Computed values

rock-salt aluminum arsenide, neutral V(As) defect, 54-atom host supercell by LAK (remark: doubtful) => density of electronic states g(E) within roughly 0.4 eV on either side of the Fermi level 0.239 states/eV per atom
monoclinic In₄Te₂SeS (Pm), free-standing 2D crystal, 2 layers thick by PBEsol+D3(BJ) => computed Eg 0.66 eV
rhombohedral LaYAl₂O₆ (R32), neutral Y(La) defect, 40-atom host supercell by PBEsol => mean outward displacement of first-shell atoms from the defect site -0.106 Å, largest atomic shift in the host crystal 0.106 Å
orthorhombic InBr (indium(I) bromide) (Cmcm), Cl(Br) defect, 1-in-12 replacement by rev-vdW-DF2 => substitutional energy -0.15 eV
tetragonal LaB₅P (110) surface (P4mm), t_film = 8.9 Å by PBE => density of electronic states g(E) within roughly 0.2 eV on either side of the Fermi level 0.300 states/eV per atom
monoclinic YAlSc₂In₂N₆ (C2) by PET-MAD-S 1.6 (machine-learned potential) => V/N 11.8 A^3/atom
Co (Fm-3m), (110) surface, 8.6 Å film by CHGNet 0.3.0 (machine-learned potential) => surface energy σ 1.71 J/m² [measured: Co (Fm-3m): mean surface energy 1.95 J/m² (solid at melting point)]
orthorhombic Mg₂Cu₂SnSb (100) surface (Pmn2₁), t_film = 8.7 Å by r2SCAN+D3(BJ) (remark: doubtful: it includes the strain energy of another functional's geometry) => surface energy σ 1.18 J/m²
Co₂Pd, film, in (110) orientation,, around 7 Å thick, {100} surface in the parent cubic setting, substitutional Cu on the outermost Pd sites by PBEsol => WF 4.76 eV
hexagonal CoAl₇ (P6̄m2), neutral V(Al) defect (site 1 of 4), 32-atom host supercell by PBEsol (remark: doubtful) => total spin moment ms of the cell 2.409 Bohr magnetons
monoclinic BiSbSeTe₂ (P2/m), free-standing 2D crystal, 2 layers thick by r2SCAN+D3(BJ) => effective mass of electrons 0.10 m₀
monoclinic Cu₂WS₂Se₂ (P2), free-standing 2D crystal, 1 monolayer by LDA => computed direct gap Eg,dir 1.879 eV
ferroelectric LiTaO3 (R3c), neutral Ta-on-Li antisite, 40-atom cell, from the pure elements by PET-OMat-S (machine-learned potential) => formation enthalpy 3.65 eV
tetragonal Ba₄BiAsSb₂O₁₂ (I4/mmm) by MACE-MPA-0 (machine-learned potential) => Debye characteristic temperature from elastic data 396.0 K
tetragonal TaNbTe₈ (100) surface (P422), t_film = 13.0 Å by PBEsol => average distance from each atom to its closest neighbor 2.865 Å, distance between the top and bottom atomic planes of the slab 10.71 Å, shortest interatomic distance 2.841 Å
La3CuGeSe7 (P63) by vdW-DF-C09 => computed widest band gap in the vicinity of the Fermi level 1.270 eV, computed occupied-unoccupied gap 1.270 eV [measured: band gap 2.0 eV (hexagonal, approximate value)]
Bi4Sb2Te9, sheet by rev-vdW-DF2 => computed Eg 0.82 eV
Ni2AlAs (Pmn21) by LDA => density of states at the Fermi level 0.308 states/eV per atom
monoclinic In₅As₂Sb₃ (Cm), neutral V(As) defect (site 2 of 2), 30-atom host supercell by PBE => mean outward displacement of first-shell atoms from the defect site -0.154 Å, largest atomic shift in the host crystal 0.603 Å
VCoSi, film, in (110) orientation,, around 12 Å in thickness, indices relative to the ordered structure's axes by r2SCAN => valence band maximum below the vacuum level 4.46 eV
rock-salt NaF (Fm-3m) by PBE => G_VRH 29.41 GPa, Young's modulus E in the Hill approximation 72.64 GPa, single-crystal elastic constant C11 90.98 GPa, single-crystal elastic constant C12 23.06 GPa, single-crystal elastic constant C44 26.71 GPa, VRH Poisson's ratio 0.235 [measured: shear modulus 31.3 GPa (298 K, Hill average of single-crystal elastic constants, ultrasonic), Young's modulus 76.99 GPa (NaCl structure, polycrystal, 298 K, Voigt-Reuss-Hill average of single-crystal constants, from single-crystal elastic constants), C11 97 GPa (NaCl type, single crystal, 300 K), C12 24.59 GPa (single crystal, 300 K), C44 28.4 GPa (300 K, ultrasonic pulse-echo), Poisson's ratio 0.24 (single crystal, 300 K, isotropic average of handbook single-crystal elastic constants)]
tetragonal La₂Y₂ScAl₃O₁₂ (P4̄) by PBEsol (remark: doubtful: the cell and its end members may not have kept one structure) => energy of mixing ΔE_mix (reference states: LaYAl₂O₆ and LaYSc₂O₆, both in space group I4̄2m) 6.934 meV atom⁻¹
InAl2GaAs2Sb2 (Pm) by PBEsol => mass density 4.837 g/cm³, average distance from each atom to its closest neighbor 2.535 Å, unit-cell parameter a 6.963 Å, lattice parameter b 4.254 Å, cell parameter along the c axis 7.324 Å, interaxial angle β in the conventional cell 90.04 degrees
In3P2As (P-3m1), Cd substituting for In (next to 3 As and 3 P), 16.7% Cd by r2SCAN => density of electronic states g(E) within roughly 0.4 eV on either side of the Fermi level 0.458 states/eV per atom
Ge4STe3 (Pm), neutral Ge vacancy (site 3 of 4), 32-atom cell by r2SCAN => computed widest band gap in the vicinity of the Fermi level 0.591 eV, computed occupied-unoccupied gap 0.000 eV
indium(III) antimonide-I (110) surface, t_film = 11.7 Å by PBE => valence band maximum below the vacuum level 4.53 eV [measured: ionisation energy 4.84 eV (single crystal, (110) face, 1x1 surface)]
cubic rhenium trioxide, vanadium substituting for Re, 1-in-8 replacement by r2SCAN (remark: doubtful) => substitutional energy -1.54 eV
antifluorite Li2S (Fm-3m), neutral S vacancy, 48-atom cell, S-rich by PET-OMat-S (machine-learned potential) => formation enthalpy 4.89 eV
Ni2Cu5 (C2/m), (100) surface, 4.1 Å film by PBEsol => WF 4.66 eV
clinopyroxene magnesium metagermanate (001) surface (C2/c), t_film = 7.7 Å by PBE+D3(BJ) => valence band maximum below the vacuum level 6.48 eV
monoclinic NaLiTaNbO₆ (C2) by LDA (remark: doubtful: it includes the strain energy of another functional's geometry) => energy of mixing ΔE_mix (reference states: Li₂TaNbO₆ and Na₂TaNbO₆, both in space group C2) -0.545 meV atom⁻¹
orthorhombic CaMgCo₄O₈ (Amm2) by LDA (remark: doubtful: the cell and its end members may not have kept one structure) => energy of mixing ΔE_mix (reference states: CaCo₂O₄ and MgCo₂O₄, both in space group Cmcm) 6.077 meV atom⁻¹